## SbGaO2Se (P4mm), -1.5% biaxial strain in the (001) plane
MACE-MPA-0 (machine-learned potential) results
energy relative to the unstrained structure: 4.543 meV per atom
direction-averaged in-plane stress σ_ip (positive for tension): -2.872 GPa

## NbCr4Mo5 (P4/mmm)
PET-OMat-S (machine-learned potential) results
VRH shear modulus G: 91.73 GPa
modulus of elasticity (Hill average): 242.8 GPa
elastic tensor component C11: 396.5 GPa
elastic tensor component C12: 140.1 GPa
elastic tensor component C13: 149.8 GPa
elastic tensor component C33: 391.3 GPa

## PbMoF6 (P312), uniaxially strained by +1.5% along [0001]
PBEsol results
net spin moment: 0.2 Bohr magnetons per atom

## CrAu2Ni (I-4m2), fixed CrPt2Ni cell
TASK results
average DOS within approximately ±0.4 eV of the Fermi level: 0.727 states/eV per atom
highest spin moment of any atom: 3.739 Bohr magnetons

## RePd5 (Cmmm), (001) plane strained biaxially by -2.4%
r2SCAN results
maximum first-shell Pd–neighbour separation r_max: 2.841 Å
lattice strain perpendicular to the (001) planes: 2.759 %

## BaLaNSe (Pca21)
AM05 results
electron effective mass m*: 0.41 m_e

## CsRbLi2Te2 (P4mm)
vdW-DF results
volume: 36 Å³ per atom

## PuOs2 (Fd-3m)
optB88-vdW+SOC results
net spin moment: 1.3 Bohr magnetons per atom

## Sr2YRuO6 (P4/mmm)
r2SCAN results
highest spin moment of any atom: 1.979 Bohr magnetons
experiment: Sr2YRuO6 (P21/c): ordered moment 1.96 μB (powder, for Ru, neutron diffraction)

## InTaNi2 (P4/mmm), on the lattice of AlTaNi2
AM05 results
average DOS within approximately ±0.2 eV of the Fermi level: 0.722 states/eV per atom
mean Fermi velocity ⟨v_F⟩: 4.676 10⁵ m/s

## S (P3221), at a pressure of 1.5 GPa
rev-vdW-DF2 results
directionally averaged hole effective mass (harmonic mean): 1.384 m_e

## CuNCO (Cm)
DD-r2SCANH results
calculated E_g^dir: 5.350 eV

## Ta12Os3Ir (I4/mmm)
BEEF-vdW results
remark: doubtful: it includes the strain energy of another functional's geometry
E_f: -0.3 eV atom⁻¹

## C22H4F8O2 (P-1), at a pressure of 4 GPa
r2SCAN+D3(BJ) results
maximum first-shell H–neighbour separation r_max: 1.080 Å
relative volume change: -13.95 %

## Au2NiSn (P4/mmm)
MACE-MPA-0 (machine-learned potential) results
B_0: 96 GPa

## Ta5Hf2 (I4/mmm)
PET-OMAD-S (machine-learned potential) results
VRH shear modulus G: 27.86 GPa
modulus of elasticity (Hill average): 78.15 GPa
elastic tensor component C11: 164.9 GPa
elastic tensor component C12: 124.9 GPa
elastic tensor component C13: 117.4 GPa
elastic tensor component C33: 158.6 GPa

## LaMn2In2B (P4/mmm)
LDA results
net spin moment: 0.7 Bohr magnetons per atom

## SnMo3Se3Te5 (P3m1)
r2SCAN results
average DOS within approximately ±0.4 eV of the Fermi level: 0.217 states/eV per atom

## Fe3Pd5 (P4/mmm), uniaxially strained by -2.4% along [100]
MS0 results
net spin moment: 1.4 Bohr magnetons per atom

## Mg2BeS2Te (Cmc21)
PBEsol results
directionally averaged hole effective mass (harmonic mean): 0.592 m_e

## Sr3In3Ge2TaO14 (P321)
PBEsol results
elastic tensor component C33: 182.2 GPa
elastic tensor component C44: 18.30 GPa
Voigt-Reuss-Hill Poisson ratio ν_VRH: 0.419
polycrystalline longitudinal sound velocity: 4.480 km/s
transverse sound velocity v_t of the polycrystalline aggregate: 1.675 km/s
θ_D from elastic constants: 230.8 K

## CeAgCd2 (P42/mmc)
PBEsol results
average DOS within approximately ±0.4 eV of the Fermi level: 2.342 states/eV per atom
spin polarization P close to the Fermi level: 56.00 %
highest spin moment of any atom: 1.006 Bohr magnetons
energy relative to the Fm-3m ordering: 135.0 meV per atom

## Ba3Fe2PbO9 (P-3m1)
r2SCAN-L results
calculated E_gap: 0.0 eV

## AlOBr (Pmmn)
G0W0+BSE results
E_b^exc of the direct-exciton ground state: 0.869 eV
energy of the first bright exciton: 6.593 eV
RI at 589 nm (incl. excitons): 1.873

## RhIn2 (I4/mcm)
PBEsol+DMFT results
calculated E_gap: 0.0 eV

## Y5Ga3 (P63/mcm)
r2SCAN results
volume: 26 Å³ per atom
experiment: Y5Ga3 (P4/ncc): volume 25.85 Å³/atom (diffraction)

## BaSr4La4 (I4/mmm)
PBEsol results
density: 4.542 g/cm³
average nearest-neighbor distance: 3.848 Å
a-axis length: 11.75 Å
c-axis length: 5.527 Å
La-site bond length averaged over the 12 nearest neighbours: 3.900 Å

## La2AsTe (P63/mmc)
MACE-MPA-0 (machine-learned potential) results
remark: without LO-TO splitting
highest phonon wavenumber at q = 0 (without LO–TO splitting): 152 cm⁻¹

## CrSn2O6 (P42/mnm)
PBEsol+SOC results
average DOS within approximately ±0.4 eV of the Fermi level: 0.256 states/eV per atom
highest spin moment of any atom: 1.991 Bohr magnetons
max. abs. orbital moment on a single atom: 0.033 Bohr magnetons

## RbMg4Sb3 (P4/mmm)
PBEsol results
θ_D from elastic constants: 193.7 K

## Li3ScAs2 (P-3m1)
HSE12 results
calculated E_g^dir: 1.616 eV

## Ca4HfPtO8 (P2/m), -1.5% biaxial strain in the (010) plane
HSE06 results
calculated E_gap: 2.9 eV